RuPt6Ni (P4/mmm) / PBEsol / density of states within about 0.2 eV of the Fermi level 1.531 states/eV per atom / spin polarisation near the Fermi level -9.71 % / largest spin moment on one atom 0.421 μB / magnetocrystalline anisotropy (positive for an easy axis) 0.069 meV/atom / magnetocrystalline anisotropy per volume (positive for an easy axis) 0.779 MJ/m³ / orbital moment of the most magnetic element 0.009 μB
ZrMo2O8 (P-3m1) / HSE06+D3(BJ) / calculated smallest direct gap 4.816 eV
Fe3TlGe2 (No. 191) / LDA (remark: not the ground state; doubtful: it includes the strain energy of another functional's geometry) / energy of formation 0.0 eV/atom
calcium pyrotantalate (No. 227), +2% biaxial strain in the (001) plane / r2SCAN / hole mass (harmonic mean over directions) 1.755 m_e / energy relative to the unstrained cell 9.519 meV/atom / mean in-plane stress, positive in tension 6.024 GPa
NiMoO4 (Cmcm), spins up-up-down-down / Hartree-Fock / largest spin moment on one atom 1.869 μB / energy relative to the parallel start -0.147 meV per Ni atom; vs experimental value: NiMoO4 (C2/m): ordered moment = 1.45 μB (for Ni, 1.5 K, neutron powder diffraction)
CH5NO2 (Pc), at 4 GPa / DD-RSH-CAM / calculated band gap 9.2 eV
Nb3Mo2Al (No. 123) / rSCAN / density of states within about 0.2 eV of the Fermi level 0.553 states/eV per atom
Cs2HgTe2 (No. 12) / PBEsol / calculated smallest direct gap 1.583 eV
Ti10B5CSi4 (No. 6), +0.5% uniaxial strain along [100] / PBEsol / volume 13 Å³/atom
YInAl2O6 (Cm) / SevenNet-0 (machine-learned potential) / volume 12 Å³/atom
MnRu5Co6 (No. 65), on the lattice of MnFe5Co6 / PBEsol / mean distance to the nearest neighbour 2.430 Å / mean distance from the Ru site to its 12 nearest neighbours 2.466 Å
Ba4Zr4O11 (Amm2) / r2SCAN / volume 16 Å³/atom
Al2SSe2 (No. 109), at 2 GPa / r2SCAN / mean electron mass 0.39 m_e
MoZrW2C4 (No. 10) / HSE06 / density of states within about 0.2 eV of the Fermi level 0.356 states/eV per atom
RhCo7 (No. 187) / PET-OMat-S (machine-learned potential) / shear modulus (Hill average) 89.50 GPa / Young's modulus (Hill average) 224.2 GPa / elastic constant C11 276.8 GPa / elastic constant C12 98.34 GPa / elastic constant C13 75.68 GPa / elastic constant C33 307.5 GPa
Al2InAs3 (No. 36), +1.5% uniaxial strain along [001], other dimensions held / r2SCAN / energy relative to the unstrained cell 2.462 meV/atom / uniaxial stress, positive in tension 2.119 GPa